Within DFT-r2SCAN, Te (#221) is found to have a density of states within about 0.2 eV of the Fermi level of 0.543 states/eV per atom and a mean Fermi velocity of 16.11 10⁵ m/s.
In experiments on SnO2 (P42/mnm), the volume is 11.91 Å³/atom (diffraction). Within DFT-PBEsol, rutile SnO2 (P42/mnm) is found to have a volume of 12.2 Å³/atom.
Within DFT-PBE, Bi₂TiWO₈ (bismuth titanium tungsten oxide) (#5) is found to have an electron effective mass of 0.85 m_e.
Within DFT-r2SCAN, cubic ZrCaO₃ (#221) (under 4.5 GPa) is found to have an electron effective mass of 0.52 m_e.
V₄TaCN₄ (#156) was studied in MACE-MPA-0 (machine-learned potential), where its shear modulus (Hill average) equals 107.0 GPa, its Young's modulus (Hill average) equals 285.1 GPa, its elastic constant C11 equals 457.6 GPa, its elastic constant C12 equals 188.0 GPa, its elastic constant C13 equals 180.7 GPa and its elastic constant C33 equals 536.9 GPa.
In experiments on La2C3 (I-43d), the volume is 17.14 Å³/atom (diffraction). Within DFT-PBE, Pu2C3-type La₂C₃ is found to have a volume of 17.2 Å³/atom.
Within DFT-PBEsol, SbCoS₃ (#99) (under 5 GPa) is found to have a volume of 17.4 Å³/atom.
intermetallic Co₅Pt₂Cu (#156) (+1.5% (0001) biaxial strain) was studied in DFT-PBE, where its density of states within about 0.2 eV of the Fermi level equals 0.917 states/eV per atom, its spin polarisation near the Fermi level equals -62.37 % and its largest spin moment on one atom equals 1.903 μB.
TiRuIrAl (P4mm) (+2.4% biaxial strain in the (110) plane) was studied in DFT-PBEsol, where its lowest optical phonon at the zone centre (negative if imaginary) equals 125.7 cm⁻¹.
Within DFT-PBEsol, Ag₂As₂S₃Te₃ (#8) is found to have a density of states within about 0.2 eV of the Fermi level of 0.354 states/eV per atom.
SnMg3Hf4O12 (Im-3) was studied in MACE-MPA-0 (machine-learned potential), where its volume equals 12.1 Å³/atom.
As measured, WO3 (P21/c) has a volume of 13.22 Å³/atom (diffraction). Within SevenNet-0+D3(BJ) (machine-learned potential), WO3 (Cmcm) is found to have a volume of 16.2 Å³/atom.
Within PBE+D3(BJ), HfMoS₄ (hafnium molybdenum sulfide) (#8) is found to have a volume of 18.8 Å³/atom.
ReWS₂Te₂ (#187) was studied in rev-vdW-DF2 (remark: doubtful: it includes the strain energy of another functional's geometry), where its formation energy equals -0.24 eV/atom.
Within LAK, TiTaSi₄ (titanium tantalum silicide) (#22) (uniaxial strain ε = +4.5% along [100]) is found to have a density of states within about 0.2 eV of the Fermi level of 0.240 states/eV per atom.
Within LAK, CaH₁₂O₆I₂ (#150) (remark: doubtful) is found to have a hole mass (harmonic mean over directions) of 0.949 m_e.
Within DFT-PBE, intermetallic CoNi₂Cu (#99) is found to have a lattice constant a of 2.493 Å, a lattice constant c of 7.170 Å, a density of 8.938 g/cm³, a mean distance to the nearest neighbour of 2.479 Å, a shortest distance from Co to its first shell of neighbours of 2.465 Å and a longest distance from Co to its first shell of neighbours of 2.565 Å.
ordered WS₁.₅Se₀.₅ (#8) (+2% (100) biaxial strain) was studied in DFT (LDA) (remark: doubtful: it includes the strain energy of another functional's geometry), where its energy relative to the unstrained cell equals 21.44 meV/atom.
Ba₂TiVS₆ (barium titanium vanadium sulfide) (#164) (-0.75% (112̄0) biaxial strain) was studied in DFT (LDA), where its energy relative to the unstrained cell equals 1.032 meV/atom and its mean in-plane stress, positive in tension equals -1.037 GPa.
In the lab, Al2Si2O7 (metakaolinite) shows a formation enthalpy of -792.7 kcal/mol (298 K). Al₂Si₂O₇ (#15) was studied in revPBE (remark: doubtful: it includes the strain energy of another functional's geometry), where its formation energy equals -2.72 eV/atom.
Ba₂TiSnO₆ (barium titanium tin oxide) (#225) (under 2 GPa) was studied in PET-OMat-S (machine-learned potential) (remark: without LO-TO splitting), where its highest zone-center phonon equals 725 cm-1.
Within LDA+U, MnSnTa₂O₈ (manganese tin tantalum oxide) (#12) (collinear AFM, moments changing sign from one (001) plane to the next) is found to have a magnetic moment of 0.00 μB/atom.
Within vdW-DF-cx, HfMnO₂Br₂ (#35) is found to have a volume of 20.2 Å³/atom.
Within PBE+D3(BJ), InGa3Se3S (P3m1) (+2.25% biaxial strain in the (0001) plane) is found to have an electron effective mass of 0.09 m_e.